DFT results

Compound & Space group & Case & Functional & Remark & Result & expt. \\
\hline
calcium cobalt ruthenium germanide (CaCoRuGe$_{2}$) & I$\bar{4}$m2 & - & HISS & - & wavenumber of the lowest-lying optical phonon at the Brillouin zone centre (negative if imaginary) 160.2 cm^-1 & - \\
strontium magnesium bismuth antimonide (Sr$_{2}$Mg$_{4}$BiSb$_{3}$) & Amm2 & - & r2SCAN & doubtful: the cell and its end members may not have kept one structure & ΔE$_{mix}$ vs. I4/mmm SrMg$_{2}$Bi$_{2}$ and I4/mmm SrMg$_{2}$Sb$_{2}$ 0.967 meV/atom & - \\
half-Heusler ScPdSb & F-43m & +0.5% biaxial strain in the (001) plane & HSE12 & - & computed band-gap energy 0.53 eV & unstrained ScPdSb (F-43m): band gap 0.23 eV \\
LaSnSiSb & Pmmm & - & TM & - & mean atomic volume 24.2 Å³ per atom & - \\
ordered In0.25Ga0.25Al0.5Sb & No. 111 & - & PET-OMat-S+D3(BJ) (machine-learned potential) & - & shear modulus (VRH average) 24.48 GPa; VRH Young's modulus 62.84 GPa; C11 69.84 GPa; C12 37.74 GPa; C13 37.83 GPa; C33 69.41 GPa & - \\
alpha-GeSe & - & - & r2SCAN+rVV10 & - & d$_{max}$ from Se to its first coordination shell 2.560 Å & - \\
Ta-W-Mo compound TaW$_{2}$Mo & Immm & at 8 GPa & LDA & - & mean atomic volume 15.3 Å³ per atom & - \\
Mg$_{2}$Hg$_{4}$S$_{3}$Se$_{3}$ & P2/m & - & r2SCAN & - & mean atomic volume 21.7 Å³ per atom & - \\
silver scandium manganese chloride (AgScMnCl$_{6}$) & P312 & - & HSE06 & - & magnetization M 0.56 μB/atom & - \\
Sr-Ca-Zn-Ga compound SrCaZnGa & F$\bar{4}$3m & - & LDA & - & wavenumber of the lowest-lying optical phonon at the Brillouin zone centre (negative if imaginary) 77.11 cm^-1 & - \\
La-Au-Ag compound La$_{2}$Au$_{3}$Ag & Pmm2 & - & MACE-MPA-0 (machine-learned potential) & without LO-TO splitting & highest Γ-point phonon frequency 151 cm^-1 & - \\
lead gold iodide (Pb$_{2}$AuI$_{7}$) & P$\bar{1}$ & - & r2SCAN & doubtful & average electron effective mass 0.77 m_e & - \\
Ta$_{5}$NbCN$_{2}$ & P3m1 & - & HSE06 & doubtful & density of states within about 0.2 eV of the Fermi energy 0.308 states/eV per atom & - \\
LaAuSeTe & R$\bar{3}$m & on the lattice of LaAgSeTe & r2SCAN & - & wavenumber of the lowest-lying optical phonon at the Brillouin zone centre (negative if imaginary) 12.46 cm^-1 & - \\
magnetite (Fe$_{3}$O$_{4}$) & Fd$\bar{3}$m & +3% uniaxial strain along [001], other dimensions held & PBEsol & - & magnetization M 0.86 μB/atom & unstrained Fe3O4 (inverse spinel, Fd-3m): saturation moment per atom 0.586 μB (low temperature) \\
Sc$_{2}$AsSe & P4/mmm & - & PET-OMAD-S (machine-learned potential) & - & mean atomic volume 19.7 Å³ per atom & - \\
W-Ti compound W$_{2}$Ti & Cmmm & on the lattice of W2Mo & r2SCAN & - & electron-phonon resistivity at 300 K 16.3 μΩ cm & - \\
LiVTe2 & P63/mmc & +2% biaxial strain in the (0001) plane, other dimensions held & HSE06 & - & wavenumber of the lowest-lying optical phonon at the Brillouin zone centre (negative if imaginary) 34.05 cm^-1 & - \\
Sc-Ir-Zn compound Sc$_{2}$Ir$_{3}$Zn & P$\bar{3}$m1 & - & PET-OMat-S (machine-learned potential) & without LO-TO splitting & highest Γ-point phonon frequency 269 cm^-1 & - \\
tantalum niobium carbide (TaNb$_{2}$C$_{3}$) & P$\bar{6}$2c & - & r2SCAN & - & density of states within about 0.4 eV of the Fermi energy 0.552 states/eV per atom; ω$_{max}$(Γ) of the simulation cell 799.1 cm^-1 & - \\
KAg$_{2}$PSe$_{4}$ & I$\bar{4}$2m & - & PBEsol & - & mean atomic volume 25.2 Å³ per atom & - \\
In6N2PAs3 & P3m1 & - & PBEsol & - & mean atomic volume 23.1 Å³ per atom & - \\
TiSnS$_{2}$Se$_{2}$ & Pm & at 4 GPa & r2SCAN+D3(BJ) & - & computed band-gap energy 0.00 eV & - \\
Zn$_{4}$S$_{2}$SeTe & Cm & - & optB86b-vdW & - & orientationally averaged effective hole mass (harmonic average) 0.318 m_e & - \\
D022 TaNi$_{3}$ & I4/mmm & -1.2% biaxial strain in the (100) plane & EAM (force field) & - & strain energy per atom 2.626 meV/atom; average in-plane stress (tensile positive) -3.027 GPa & - \\
CaNiPN & P4/nmm & - & PBEsol & - & mean atomic volume 13.2 Å³ per atom & - \\
MoGeSi & I4mm & - & HISS & - & computed band-gap energy 0.00 eV & - \\
Lu2BiTe & R-3m & - & MS-PBEl & - & heat of formation -0.95 eV per atom & - \\
MgB$_{2}$GeN$_{4}$ & I$\bar{4}$2m & +1.2% uniaxial strain along [100] & rev-vdW-DF2 & - & mean atomic volume 8.7 Å³ per atom & - \\
Cu-Ga compound Cu$_{5}$Ga & Cmmm & -1% biaxial strain in the (001) plane & r2SCAN & - & density of states within about 0.2 eV of the Fermi energy 0.298 states/eV per atom; strain energy per atom 1.372 meV/atom; average in-plane stress (tensile positive) -1.434 GPa & - \\
Sr-Ca-Au compound SrCa$_{2}$Au$_{3}$ & P4/mmm & - & PBEsol & - & C33 77.05 GPa; C44 25.63 GPa; unscreened plasma energy averaged over polarisation directions 5.789 eV; bare in-plane plasma frequency ω$_{p}$,ab 5.994 eV; intraband plasma frequency ω$_{p}$ (E ∥ c) 5.356 eV; bulk resistivity × MFP, directional mean 10.65 10⁻¹⁶ Ω m² & - \\
Pt-Au-Zn-Hg compound Pt$_{3}$Au$_{6}$ZnHg$_{2}$ & Cmm2 & -1% biaxial strain in the (100) plane & r2SCAN & without LO-TO splitting & highest Γ-point phonon frequency 168 cm^-1 & - \\